{"formula": "α-cristobalite SiO2(100) surface", "sg": "No. 92", "case": "12.7-Å-thick slab", "xc": "hybrid DFT (HSE06)", "computed smallest direct gap [eV]": 3.842, "lab value": "bulk SiO2 (P42/mnm): optical gap = 8.75 eV (single crystal, 290 K, optical absorption threshold)"}
{"formula": "rhombohedral BiAlO3(11-20) surface", "sg": "No. 161", "case": "8.0-Å-thick slab", "xc": "optB88-vdW", "computed smallest direct gap [eV]": 2.188}
{"formula": "BiSbS3", "sg": "No. 160", "case": "atomically thin sheet, 1 monolayer", "xc": "DFT (LDA)", "computed smallest direct gap [eV]": 1.171}
{"formula": "GaAl2As3", "case": "thin (100)-oriented layer, parent-cubic {110} orientation, thickness of about 8 Å, with replacement of the outermost arsenic by phosphorus", "xc": "HSE06@PBE", "computed smallest direct gap [eV]": 2.258}